First-principles data

crystal  space group  case  theory  result  expt.
LiCaPdH₃  P6₃/mmc, hexagonal  -  DFT-r2SCAN  volume per atom 12 A^3/atom  -
CuSc₂S₄  Fd3̄m, cubic  -  a learned potential, quasi-harmonic to first order, on a structure that the potential relaxed and DFT didn't  direction-averaged linear CTE at 300 K (MLIP) 8.4 ppm/K; linear thermal expansivity α averaged over 300–1000 K with a machine-learned force field 9.3 ppm/K; Grüneisen γ (300 K, ML potential) 1.10; MLIP-predicted isochoric thermal pressure coefficient at 300 K 2.06 MPa/K; linear thermal expansion coefficient along the a axis at 300 K from a machine-learning potential 8.4 ppm/K; α_b (300 K, MLIP) 8.4 ppm/K  -
HgAl₂Se₄  Fd3̄m, cubic  -  r2SCAN+rVV10  volume per atom 23 A^3/atom  HgAl2Se4 (I-4): volume 24.99 Å³/atom (diffraction)
beta-platinum dioxide  -  -  DFT-HSE06  calculated smallest direct gap 2.04 eV; density 11.90 g/cm3; formation energy with respect to competing phases -126 meV per atom  PtO2 (phase not stated): density 10200 kg/m³, or 10.2 g/cm³ (298 K)
thallium tungstate  P3̄m1, trigonal  -  r2SCAN+rVV10  ΔE_f -1.7 eV per atom  Tl2WO4 (phase not stated): formation enthalpy -1159 kJ/mol, or -1.716 eV/atom (298 K)
AgMgCl₃  Cmcm, orthorhombic  -  DFT-r2SCAN  static relative permittivity 11  -
Sr₂AlHO₃  I4mm, tetragonal  -  r2SCAN, of the electrons alone, at long wavelengths  refractive index 1.880; Δn 0.022  -
MoP₂H  R3̄m, rhombohedral  -  r2SCAN+rVV10  total magnetic moment per atom 0.0 Bohr magnetons per atom  -
NaAgSnO₃  C2/m, monoclinic  -  DFT-r2SCAN  total magnetic moment per atom 0.0 Bohr magnetons per atom  -
TlCu₂S₂  I4/mmm, tetragonal  -  phonons alone in r2SCAN, at 300 K  r2SCAN electron mean free path at 300 K 5.4 nm  -
CsNaCdO2  I-4m2  -  DFT-r2SCAN  average electron effective mass 0.34 mₑ  -
Li2MgZrO4  Imm2  -  DFT-r2SCAN  total magnetic moment per atom 0.0 Bohr magnetons per atom  -
LiRuGaAl  F-43m  -  DFT-PBE  calculated energy band gap 0.0 eV  -
TiBi2  Fddd  -  DFT-r2SCAN  ΔE_f -0.2 eV per atom  -
Pd₃Po₂  R32, rhombohedral  -  r2SCAN, for the best-conducting or the mean polarisation  ħω_p of the lowest plasmon (most conductive polarisation or polarisation average) 13.07 eV  -
Sn3Se2S  P21/m  -  DFT-r2SCAN  average electron effective mass 0.16 mₑ  -
Zr₃Nb₂Si₃C  Ama2, orthorhombic  -  DFT-r2SCAN  density 6.37 g/cm3; formation energy with respect to competing phases 79 meV per atom; crystal binding energy relative to isolated atoms 6.59 eV per atom; density of states at the Fermi level 0.25 per eV per atom  -
ScPd  Pm-3m  -  DFT-r2SCAN  ΔE_f -0.9 eV per atom  formation enthalpy -179 kJ/mol
LaIn₃  Pm3̄m, cubic  -  DFT-r2SCAN  total magnetic moment per atom 0.0 Bohr magnetons per atom  -
SrZrPt  F4̄3m, cubic  -  DFT-r2SCAN  ΔE_f -0.2 eV per atom  -
NiGaSi  F4̄3m, cubic  wavelength: 532, thickness: 10  DFT-PBE  minimum principal-axis plasma energy ħω_p,min 7.41 eV; reflectance at 532 nm 54 %; −Re(ε)/Im(ε) at a wavelength of 532 nm 0.00; lightness L* 75; red–green coordinate a* -6; b* color value (+ yellow, − blue) -17  -
KPd₂Sb₂  I4/mmm, tetragonal  -  DFT-r2SCAN  ΔE_f -0.5 eV per atom  -
pyrite copper disulfide  -  -  phonons alone in PBEsol, at 300 K  electron mean free path λ (300 K) 4.6 nm  -
LiAgBr₂  I4₁/amd, tetragonal  -  r2SCAN+rVV10  Brillouin figure (n⁷p²/ρv)_max 533.2 10⁻⁹ m² s/kg; pressure dependence of the mean index of refraction d⟨n⟩/dP 15.55 10⁻³ per GPa; max. stress optical coefficient (SOC) 21.9 per TPa; largest longitudinal-mode acousto-optic figure of merit 24.41 10⁻¹⁵ s³/kg  -